First-principles data

With GGA-PBEsol, we obtain for a neutral As vacancy in CuPt-ordered Ga2AsSb (R3m) (28-atom cell) a mean radial shift ⟨Δr⟩ of the defect's first neighbours (negative if inward) of -0.625 Å and a maximum host-atom displacement of 2.361 Å.

With GGA-PBEsol, we obtain for the tetragonal RhCuAl2 (110) surface (P4/mmm) (6.3 Å film) a computed band gap of 0.00 eV.

With GGA-PBEsol, we obtain for the monoclinic RuCoSi2 (001) surface (P21) (9.1 Å film) a magnetic moment per atom of 0.00 μB/atom.

With r2SCAN meta-GGA, we obtain for monoclinic MgCd4HgSe3S3 (Cm) an average distance between Se and its 4 nearest neighbours of 2.634 Å and an average distance between S and its 4 nearest neighbours of 2.553 Å.

With SevenNet-0 (machine-learned potential), we obtain for orthorhombic CsK3P2O6F2 (Pmn21) (remark: doubtful: the cell and its end members may not have kept one structure) an enthalpy of mixing ΔH_mix from the Pnma end members K2PO3F and Cs2PO3F of 16.77 meV per atom.

With GGA-PBEsol, we obtain for the monoclinic LiAg3Cl4 (100) surface (C2/m) (19.1 Å film) (remark: doubtful: it includes the strain energy of another functional's geometry) an E_surf of 0.21 J/m2.

Calculations on Bi substituting for Te (next to 3 Mo) in trigonal WMoS2Te2 (P3m1) (1 in 8) with r2SCAN+rVV10 yield a computed width of the largest electronic gap close to EF of 0.381 eV and a computed E_gap (HOMO-LUMO) of 0.000 eV.

With DFT-LDA, we obtain for a sheet of Janus SnSSe (P3m1) (3 layers) (remark: doubtful) an ionization energy of 5.91 eV.

Calculations on the trigonal SiSn (11-20) surface (P3m1) (6.4 Å film, hydrogen-capped) with r2SCAN meta-GGA yield a computed band gap of 1.68 eV.

With PBE+D3, we obtain for a neutral vacant Ga site (site 2 of 4) in triclinic Ga2AlAs3 (P1) (24-atom cell, from the pure elements) (remark: doubtful: it includes the strain energy of another functional's geometry) a defect formation enthalpy ΔHf of 3.11 eV.

Calculations on the (110) surface of MgZnO2 (P4/mmm) (6.4 Å film) with GGA-PBEsol (remark: doubtful: it includes the strain energy of another functional's geometry) yield an E_surf of 0.93 J/m2.

Calculations on the rhombohedral GaInAsSb (11-20) surface (R3m) (8.6 Å film) with GGA-PBE yield a CBM depth below vacuum of 3.84 eV.

With MACE-MPA-0 (machine-learned potential), we obtain for a neutral Sc vacancy (site 1 of 2) in GeSc2Te4 (I-4m2) (35-atom cell, from the pure elements) a defect formation enthalpy ΔHf of 3.18 eV.

With HSE06 hybrid DFT, we obtain for a sheet of MgSn3O4 (Pmm2) (2 layers) a computed smallest direct gap of 2.233 eV.

With GGA-PBE, we obtain for α-Sr2VO4 an atomic volume of 13.3 Å3/atom. Experimentally, it has a volume of 13.22 Å³/atom (diffraction).

With GGA-PBEsol, we obtain for a neutral Na vacancy (next to 3 Br, 3 N and 3 Na) in Na2NBr (P-6m2) (32-atom cell) a N(E) within ~0.4 eV of EF of 0.315 states/eV per atom.

Calculations on Cd2TeS (P-4m2) with r2SCAN+D3(BJ) yield an atomic volume of 29.6 Å3/atom.

Calculations on monoclinic Ba4Si5Ge3 (C2) with DFT-LDA yield a N(E) within ~0.4 eV of EF of 0.342 states/eV per atom.

Calculations on KNO3 phase IV (Pnma) with DFT-LDA yield an atomic volume of 13.9 Å3/atom. Experiment gives it a volume of 15.96 Å³/atom (298 K, diffraction).

Calculations on the monoclinic Ge3SSeTe (010) surface (Cm) (6.0 Å film) with PW91 yield a CBM depth below vacuum of 4.41 eV.

With EAM (force field), we obtain for tetragonal Fe3PtPd2 (P4/mmm) a lowest ω_opt(Γ) (< 0 if imaginary) of 71.27 cm^-1.

With PW91, we obtain for cubic GdLi (Pm-3m) (remark: doubtful) a N(E) within ~0.2 eV of EF of 1.050 states/eV per atom and a spin polarization P close to the Fermi level of -3.50 %.

Calculations on vacancy-ordered double perovskite Rb2SnBr6 with SevenNet-l3i5 (machine-learned potential) yield a formation energy of -1.31 eV atom⁻¹.

With DFT-LDA, we obtain for the orthorhombic Ni2GeSi (010) surface (Pmn21) (16.2 Å film) a N(E) within ~0.2 eV of EF of 0.445 states/eV per atom.

With r2SCAN meta-GGA, we obtain for a neutral Ir antisite on the Co site in monoclinic IrCoGeSi (P21) (32-atom cell, from the pure elements) (remark: doubtful: it includes the strain energy of another functional's geometry) a defect formation enthalpy ΔHf of -0.06 eV.

With GGA-PBEsol, we obtain for the (100) surface of Pd2GaSb (Pmn21) (5.6 Å film) a N(E) within ~0.2 eV of EF of 0.543 states/eV per atom.

Calculations on the orthorhombic BiPO4 (001) surface (Cmcm) (14.4 Å film) with GGA-PBEsol yield a computed smallest direct gap of 3.792 eV.

With GGA-PBEsol, we obtain for the orthorhombic LiGaS2 (100) surface (Pna21) (16.4 Å film) an ionization energy of 6.06 eV.

Calculations on the (001) surface plane of reidite (ZrSiO4) (5.2 Å film) with GGA-PBE yield a CBM depth below vacuum of 3.23 eV.

Calculations on the monoclinic Al6As5P (010) surface (Cm) (18.1 Å film) with r2SCAN meta-GGA yield an E_surf of 0.87 J/m2.

Calculations on a 2D sheet of monoclinic TaSnTe4 (P2/m) (1 layer) with PET-OMAD-S (machine-learned potential) (remark: doubtful: it includes the strain energy of another functional's geometry) yield a formation energy of -0.17 eV atom⁻¹.

Calculations on the (110) surface of half-Heusler ScNiSb (F-43m) (8.5 Å film) with r2SCAN meta-GGA yield a CBM depth below vacuum of 3.69 eV.